DFT results

Within DFT-PBEsol, the (110) surface of Pt3Sb2 [Ibam] (22.3 Å film) is found to have a calculated band gap of 0.0 eV.
Within DFT (r2SCAN), the (010) surface of BaPd2Ga [Pmmn] (13.9 Å film) is found to have a density of states within about 0.2 eV of the Fermi level of 0.445 states/eV per atom.
Ni$_{4}$Pt$_{4}$Co [I4/mmm] was studied in HSE12, where its largest spin moment on one atom equals 2.423 μB.
Within hybrid DFT (HSE06), the (10-11) surface of CaTiO3 [R-3] (8.7 Å film) is found to have a mean distance to the nearest neighbour of 1.917 Å, a distance between the film's outermost nuclei of 8.230 Å and a shortest distance between two atoms of 1.742 Å.
Within r2SCAN+rVV10, a neutral vacancy on the Ir sublattice (V$_\text{Ir}$) (site 1 of 2) in Ir$_{2}$MnHf [Pmmm] (32-atom supercell) is found to have a density of states within about 0.4 eV of the Fermi level of 0.331 states/eV per atom, a spin polarisation near the Fermi level of -5.27 %, a net spin moment of the cell of 0.689 μB and a largest spin moment on one atom of 3.940 μB.
Within rVV10, an isolated sheet of MoTaS$_{3}$Se [Pmc2$_{1}$] (2-layer-thick film) (remark: doubtful) is found to have a work function of 6.1 eV.
Within GW (G0W0 from r2SCAN), Ge-site C (C$_\text{Ge}$) in Bi$_{2}$Ge$_{3}$O$_{9}$ [P6$_{3}$/m] (on 1 of 6 sublattice sites) is found to have a calculated widest gap near the Fermi level of 5.099 eV and a calculated gap between filled and empty levels of 5.099 eV.
The (110) surface of Ta2WAl [P4/mmm] (9.4 Å film) was studied in r2SCAN+SOC, where its density of states within about 0.2 eV of the Fermi level equals 0.684 states/eV per atom.
SrPO$_{3}$F (strontium monofluorophosphate) [P2$_{1}$/c] was studied in r2SCANh, where its calculated widest gap near the Fermi level equals 7.203 eV and its calculated gap between filled and empty levels equals 7.203 eV.
Within BLYP, InLa$_{4}$Te$_{3}$ [I4/mmm] (remark: doubtful: it includes the strain energy of another functional's geometry) is found to have an energy of formation of -1.3 eV per atom.
Within DFT (LDA), a La$_{2}$MgCa(110) slab [P4mm] (7.8 Å thick film) (remark: doubtful: it includes the strain energy of another functional's geometry) is found to have a surface energy of 0.7 J/m².
Within HSE06+D3(BJ), HgMg$_{2}$O$_{3}$ [C2/m] is found to have a calculated band gap of 1.2 eV.
Within DFT (r2SCAN), W-site Mo (Mo$_\text{W}$) in Rh$_{9}$WSc$_{2}$ [P4/mmm] (on 1 of 4 sublattice sites) is found to have a density of states within about 0.4 eV of the Fermi level of 0.817 states/eV per atom.
Within DFT-PBEsol, a NiBaGe$_{2}$(11$\bar{2}$0) slab [R$\bar{3}$m] (6.1 Å thick film) is found to have a density of states within about 0.2 eV of the Fermi level of 0.665 states/eV per atom.
Rh$_{2}$Mo [Pnma] was studied in r2SCAN+rVV10, where its density of states within about 0.4 eV of the Fermi level equals 0.641 states/eV per atom.
Within DFT (r2SCAN), a neutral vacancy on the Cd sublattice (V$_\text{Cd}$) in Cd$_{4}$OF$_{6}$ [P4$_{2}$/nmc] (pure-element reservoirs, 44-atom supercell) is found to have a defect formation energy of 6.7 eV.
Within r2SCAN+rVV10, Na-site Zn (Zn$_\text{Na}$) (site 1 of 2) in SnSrNa$_{2}$Cl$_{6}$ [R3] (on 1 of 8 sublattice sites) is found to have a net spin moment of the cell of 1 μB and a largest spin moment on one atom of 0.473 μB.
A neutral vacancy on the Hg sublattice (V$_\text{Hg}$) (site 3 of 3) in ordered Hg$_{0.375}$Zn$_{0.625}$S [Pm] (32-atom supercell) was studied in DFT (r2SCAN) (remark: doubtful: the moment doesn't fit the electron count, so bands are partly filled on this k-mesh), where its calculated widest gap near the Fermi level equals 1.266 eV and its calculated gap between filled and empty levels equals 0.000 eV.
Within PBEsol+DMFT, Sc-site Mn (Mn$_\text{Sc}$) in AgScRb$_{2}$F$_{6}$ [R$\bar{3}$] (on 1 of 4 sublattice sites) is found to have a largest lasting moment of a d shell in the paramagnet of 4.797 μB and a largest instantaneous moment of a d shell of 4.817 μB.
Within PET-OMAD-S (machine-learned potential), Ag3GaAl2 [Pmmn] (remark: without LO-TO splitting) is found to have a top optical phonon of 271 cm⁻¹.
Within r2SCAN+rVV10, Sc-site W (W$_\text{Sc}$) in GaFe$_{4}$Sc [F$\bar{4}$3m] (on 1 of 4 sublattice sites) (remark: doubtful: it includes the strain energy of another functional's geometry) is found to have a substitution energy of 1.5 eV.
Within DFT (r2SCAN), a neutral interstitial F atom (F$_\text{i}$) in tetragonal palladium oxide (O-rich case, periodic cell with 32 atoms) is found to have a defect formation energy of 0.0 eV.
When As2Se3 (C2/m) is measured, the volume is 23.13 Å³/atom (diffraction). Within rev-vdW-DF2, As$_{2}$Se$_{3}$ (arsenic triselenide) [C2/m] is found to have a volume of 24 Å³ per atom.
Within hybrid DFT (HSE06), Au$_{3}$Ba$_{4}$ [R$\bar{3}$m] is found to have a calculated band gap of 0.0 eV.
Within hybrid DFT (HSE06), Nb substituting for Sb (site 1 of 2) in Sc4Sb3Se [Cmmm] (1 in 12) is found to have a substitution energy of 4.4 eV.
A thin (010)-oriented layer of Ru$_{2}$WV$_{3}$ (thickness ≈ 13 Å, indexed as {110} in the underlying cubic cell) was studied in DFT-PBEsol, where its lattice constant a equals 4.236 Å, its lattice constant b equals 5.997 Å, its mean distance to the nearest neighbour equals 2.528 Å and its height between the outermost atoms equals 10.56 Å.
Within DFT (r2SCAN), the (10-10) surface of Sc6RuP2 [P-62m] (12.4 Å film) is found to have a calculated band gap of 0.0 eV.
BiSc$_{5}$Se$_{4}$ [Immm] was studied in DFT (r2SCAN), where its volume equals 22 Å³ per atom.
Within SevenNet-l3i5 (machine-learned potential), CrMn$_{4}$RbS$_{8}$ [Cm] is found to have an energy of formation of -0.7 eV per atom.
Within DFT (r2SCAN), Y2Rh3Cu [R-3m] is found to have an energy of formation of -0.7 eV per atom.
The (101) surface of Zr2BiO2 [I4/mmm] (3.5 Å film) was studied in DFT (r2SCAN), where its surface energy equals 1.2 J/m².
Within DFT-PBEsol, a neutral interstitial H atom (H$_\text{i}$) in TcLiF$_{6}$ [Fm$\bar{3}$m] (pure-element reservoirs, 32-atom supercell) (remark: doubtful: a missing or small moment may come from starting with too little spin, or none) is found to have a defect formation energy of 2.8 eV.